Computed values

When Ta2AgLaO7 [#119] (+2% uniaxial strain along [110]) is calculated with PET-MAD-S 1.6 (machine-learned potential), the total energy per atom referenced to zero strain is 2.778 meV per atom and the σ (uniaxial, tension positive) is 3.080 GPa.
We ran GGA-PBEsol on ordered Ge0.125Sn0.875 [#215] (+0.8% uniaxial strain along [110]) and found that its volume per atom is 33.2 A^3/atom.
When In4SbBi3 [#51] (+4.5% shear strain between [100] and [001]) is calculated with WC, the theoretical band gap is 0.00 eV.
When thallium lead iodide [#221] (at 2 GPa) is calculated with MACE-MPA-0 (machine-learned potential), the volume per atom is 46.0 A^3/atom. When TlPbI3 (Cmcm) at ambient pressure is measured, the volume is 40.81 Å³/atom (diffraction).